cubic tungsten trifluoride (No. 221)
functional: HSE06
maximum magnetic moment on an individual atom: 1.45 Bohr magnetons
saturation magnetic polarisation J_s: 0.00 T
min(E_non-FM) − E_FM: -181 meV per magnetic atom

tetragonal CsCuO (No. 123)
functional: r²SCAN
calculated E_gap: 0.98 eV

monoclinic ordered Hg0.5Cd0.5Se (No. 15)
functional: r²SCAN+rVV10
ρ: 7.51 g/cm3
E_hull (compound itself excluded from the hull): 23 meV/atom
E_coh: 2.34 eV per atom

NaNiO2 (Pmmn)
functional: r²SCAN+rVV10
maximum magnetic moment on an individual atom: 0.75 Bohr magnetons
saturation magnetic polarisation J_s: 0.00 T
min(E_non-FM) − E_FM: -94 meV per magnetic atom
experimental value: NaNiO2 (monoclinic Jahn-Teller distorted layered structure, C2/m): ordered moment 1 μB (powder, for Ni, neutron diffraction)

hexagonal Ta3Re3SiB2 (No. 189)
functional: r²SCAN
bulk modulus B_0: 306 GPa

monoclinic ScHf2TiN5 (No. 8)
functional: GGA-PBEsol
mean atomic volume: 12.0 Å3/atom

tetragonal lead oxalate (No. 136)
functional: r²SCAN+rVV10
ΔH_f: -1.25 eV per atom
experimental value: PbC2O4 (P-1): formation enthalpy -851.4 kJ/mol (298 K)

rhombohedral potassium nonachlorodimolybdate(III) (No. 146)
functional: r²SCAN+U
mean atomic volume: 27.9 Å3/atom
experimental value: K3Mo2Cl9 (P63/m): volume 25.91 Å³/atom (diffraction)

tetragonal Lu2Pd2Sn (No. 127)
functional: r²SCAN
ρ: 10.91 g/cm3
E_hull (compound itself excluded from the hull): -8 meV/atom
E_coh: 4.96 eV per atom
density of states at the Fermi level: 0.49 per eV per atom

Ag3BiSe3 (R3c)
functional: HSE06
calculated minimum direct band gap: 1.68 eV

rhombohedral GaAlO3 (No. 148)
functional: r²SCAN
ρ: 5.30 g/cm3
E_hull (compound itself excluded from the hull): 13 meV/atom
E_coh: 5.68 eV per atom

orthorhombic FeCo3B4 (No. 25)
functional: r²SCAN
elastic shear modulus: 151.4 GPa
elastic modulus (E): 387 GPa

paraelectric tin thiohypodiphosphate
functional: r²SCAN+rVV10
ρ: 3.56 g/cm3
E_hull (compound itself excluded from the hull): -23 meV/atom
E_coh: 3.67 eV per atom
experimental value: Sn2P2S6 (Pc): density 3.56 g/cm³

Rb3W2Br9 (R3m)
functional: r²SCAN+rVV10
calculated E_gap: 1.75 eV

half-Heusler lithium zinc phosphide
functional: GGA-PBE
ρ: 3.61 g/cm3
E_hull (compound itself excluded from the hull): -124 meV/atom
E_coh: 2.64 eV per atom

tetragonal LaAuO (No. 129)
functional: GGA-PBE
ΔH_f: -2.22 eV per atom

rhombohedral SnP2S6 (No. 146)
functional: rev-vdW-DF2
calculated E_gap: 1.06 eV
experimental value: band gap 2.3 eV (layered rhombohedral R3, single crystal, UV-Vis-NIR transmission)

Co(AsF6)F2 (P-1)
functional: r²SCAN+U
mean atomic volume: 12.8 Å3/atom

Ti2AlC MAX phase (No. 194)
functional: r²SCAN
elastic shear modulus: 123 GPa
elastic modulus (E): 289 GPa
experimental value: shear modulus 118 GPa, Young's modulus 277 GPa (polycrystal, ultrasonic speeds of sound)

KCu2P (R-3m)
functional: HSE06
mean atomic volume: 25.9 Å3/atom

hexagonal ScBeGe (No. 194)
functional: r²SCAN
bulk modulus B_0: 101 GPa

monoclinic MnVO3 (No. 9)
functional: r²SCAN+U
calculated minimum direct band gap: 0.86 eV

chalcopyrite TlCuTe2
functional: r²SCAN+rVV10
total magnetic moment per atom: 0.00 μB per atom

orthorhombic Na2PdH3 (No. 65)
functional: HSE06
mean atomic volume: 15.0 Å3/atom